{"formula": "magnesium silicon phosphide", "sg": "R-3m", "measured": "MgSiP2 (I-42d): volume = 20.65 Å³/atom (diffraction)", "xc": "DFT-LDA", "volume [Å³/atom]": 16.3}
{"formula": "CoTc", "sg": "P4/mmm", "xc": "WC", "volume [Å³/atom]": 12.0}
{"formula": "BaCoNiAs2", "sg": "I-4m2", "xc": "PET-OMat-S (machine-learned potential)", "volume [Å³/atom]": 20.2}
{"formula": "Fe4Co6MnNi5", "sg": "Fmmm", "xc": "DFT-LDA", "remark": "doubtful", "volume [Å³/atom]": 10.1}
{"formula": "Y2Ni2BiSb", "sg": "R3m", "xc": "DFT (PBEsol)", "volume [Å³/atom]": 21.1}
{"formula": "Ag5AuIn2", "sg": "C222", "xc": "DFT (PBEsol)", "volume [Å³/atom]": 17.7}
{"formula": "W2MoSi3Ge3", "sg": "C2", "xc": "DFT (PBE)", "volume [Å³/atom]": 14.5}
{"formula": "fcc calcium", "measured": "volume = 43.93 Å³/atom (298 K, diffraction)", "xc": "SevenNet-0 (machine-learned potential)", "volume [Å³/atom]": 42.2}
{"formula": "HfPtS4", "sg": "C2/m", "xc": "r2SCAN+D3(BJ)", "volume [Å³/atom]": 20.7}
{"formula": "La3Ce", "sg": "Pm-3m", "xc": "r2SCAN+SOC", "volume [Å³/atom]": 34.1}
{"formula": "magnesia", "measured": "volume = 9.34 Å³/atom (diffraction)", "xc": "PBEsol+D3(BJ)", "volume [Å³/atom]": 9.3}
{"formula": "SnSiC2", "sg": "P63mc", "xc": "MACE-MPA-0 (machine-learned potential)", "volume [Å³/atom]": 13.6}